Simulation summary

DFT-PBE gives TiHfC2 in P6_3mc (remark: doubtful) a density of states N(E) averaged over approximately EF ± 0.2 eV of 0.069 states/eV per atom.
DFT-PBEsol predicts that Ga4AlP4As in Imm2 (-0.8% biaxial strain in the (001) plane) has a longest Al–neighbour distance in the first coordination sphere of 2.422 angstrom and a strain component in the direction normal to (001) of 0.732 %.
Measurements on SnO2 (P42/mnm) find a = 4.73, c = 3.18 Å (cassiterite) and a density of 6.85 g/cm³ (rutile). DFT-r2SCAN gives tetragonal rutile SnO2 a length of lattice vector a of 4.760 angstrom, a lattice constant c of 3.201 angstrom, a ρ_calc of 6.902 g/cm3, an average nearest-neighbor distance ⟨dNN⟩ of 2.059 angstrom, a shortest bond length from Sn to its first coordination sphere of 2.059 angstrom and a longest Sn–neighbour distance in the first coordination sphere of 2.066 angstrom.
DFT-PBEsol gives HfSn3O8 in P-42m a mean atomic volume of 11.3 Å^3/atom.
DFT-PBEsol predicts that Al2S2Te in I4_1md (on the lattice of Ga2S2Te) has a direction-averaged hole mass mh (harmonic mean) of 1.663 m_e.
DFT-PBEsol gives Sc4GaN5 in R-3m a calculated direct band gap of 1.274 eV.
HSE06@PBE gives a sheet of PtTe2 (+1% biaxial strain in its plane) a calculated band gap of 1.11 eV.
PET-OMat-S (machine-learned potential) predicts that Pb4HgSe5 in I4/mmm has an incompressibility of 45 GPa.
DFT-PBE predicts that YSc2InN4 in P4mm has a mean atomic volume of 12.8 Å^3/atom.
Experimentally, HfSiS (P4/nmm) has a volume of 16.52 Å³/atom (diffraction). MACE-MPA-0 (machine-learned potential) gives HfSiS in P4/nmm a mean atomic volume of 16.5 Å^3/atom.
As measured, LiBF4 (orthorhombic) has a formation enthalpy of -1876 kJ/mol (298.15 K). RPBE gives LiBF4 in Cmcm (remark: doubtful: it includes the strain energy of another functional's geometry) a formation enthalpy of -2.86 eV per atom.
DFT-r2SCAN gives WMo2N3 in P-6m2 (+1% biaxial strain in the (11-20) plane) a length of lattice vector a of 2.865 angstrom, a lattice constant c of 17.32 angstrom, a ρ_calc of 11.37 g/cm3, an average nearest-neighbor distance ⟨dNN⟩ of 2.177 angstrom, a shortest bond length from Mo to its first coordination sphere of 2.173 angstrom and a longest Mo–neighbour distance in the first coordination sphere of 2.219 angstrom.
DFT-PBEsol gives In3Ga3WO12 in R3 a length of lattice vector a of 9.308 angstrom, a lattice constant c of 8.572 angstrom, a ρ_calc of 7.199 g/cm3 and an average nearest-neighbor distance ⟨dNN⟩ of 1.947 angstrom.
SevenNet-0 (machine-learned potential) gives stannite Cu2HgGeS4 in I-42m (-2% biaxial strain in the (001) plane) a strain energy per atom of 3.629 meV atom⁻¹ and a mean in-plane stress (negative in compression) of -1.413 GPa.
PET-MAD-S 1.6 (machine-learned potential) predicts that GaAlAs2 in Ima2 has a mean atomic volume of 22.9 Å^3/atom.
Experimentally, YZn (Pm-3m) has a formation enthalpy of -89.7 kJ/mol (give or take 0.023, extrapolated from higher temperatures, at 298 K, from the vapour pressure of zinc). WC gives CsCl-type YZn a formation enthalpy of -0.37 eV per atom.
PBE+D3(BJ) gives trigonal Se (-2.4% biaxial strain in the (0001) plane) a strain component in the direction normal to (0001) of 1.365 %.
PBE+U predicts that CaNiCr3O8 in R-3m has a calculated Eg sampled on the k-grid (possibly larger than the full-zone gap, set to 0 when less than 0.1 eV) of 0.71 eV.
MACE-MPA-0 (machine-learned potential) gives Mg2Cu3Zn in R-3m a lowest zone-center optical phonon frequency (negative if imaginary) of 85.55 1/cm.
WC predicts that MgZn2O3 in P3m1 (remark: doubtful) has a direction-averaged hole mass mh (harmonic mean) of 0.616 m_e.
In the lab, MnGe (P213) shows a saturation moment per atom of 0.95 μB (B20, in a saturating field, 5 K, approximate; field-induced technical saturation above about 13 T, helimagnet, magnetization curves). DFT-PBEsol predicts that MnGe in P2_13 has a magnetization M of 0.93 Bohr magnetons per atom.
HSE06@PBE predicts that K4Cl3Br in Pmmm has a calculated band gap of 6.02 eV.
DFT-PBE gives SnGeN2 in Ima2 (+1.5% biaxial strain in the (010) plane) a mean atomic volume of 14.7 Å^3/atom.
DFT-PBE gives PdCrO2 in C2/m (-3% uniaxial strain along [010]) a magnetization M of 0.00 Bohr magnetons per atom.
DFT-PBEsol gives Cd2WGeO6 in R3 a direction-averaged hole mass mh (harmonic mean) of 1.421 m_e.
WC gives rock salt NbC in Fm-3m (at 1.5 GPa) a density of states N(E) averaged over approximately EF ± 0.2 eV of 0.359 states/eV per atom and a ⟨vF⟩ of 8.220 10⁵ m/s.
SevenNet-l3i5 (machine-learned potential) gives Sr3MgNb2O9 in P-3m1 (on the lattice of Ba3MgNb2O9) (remark: without LO-TO splitting) a highest Γ-point phonon frequency of 764 1/cm.
rev-vdW-DF2 gives Bi2SiWO8 in Pm (remark: doubtful) an effective mass of electrons of 1.16 m_e.
In the lab, Fe0.5Ni0.5 (alloy, Fm-3m) shows a saturation moment per atom of 1.56 μB (single crystal, 300 K, disordered, volume magnetization). PW91 predicts that NiFe in Pm-3m has a magnetization M of 1.68 Bohr magnetons per atom.
Experiment gives ZrN (Fm-3m) a C44 of 138 GPa (295 K, neutron scattering), a Poisson's ratio of 0.25 and a Debye temperature of 515 K (calorimetric). DFT-PBE predicts that cubic ZrN has a single-crystal elastic constant C44 of 118.4 GPa, a ν_VRH of 0.244, a longitudinal wave velocity of the polycrystalline aggregate of 7.811 km/s, a polycrystalline shear wave velocity of 4.544 km/s and a Debye temperature ΘD from the average sound velocity of 651.9 K.
DFT-PBEsol predicts that HfZr2GeO8 in Pmm2 has a calculated direct band gap of 1.119 eV.
GFN1-xTB (tight binding) predicts that NbWS3Se in P3m1 (remark: without LO-TO splitting) has a highest Γ-point phonon frequency of 407 1/cm.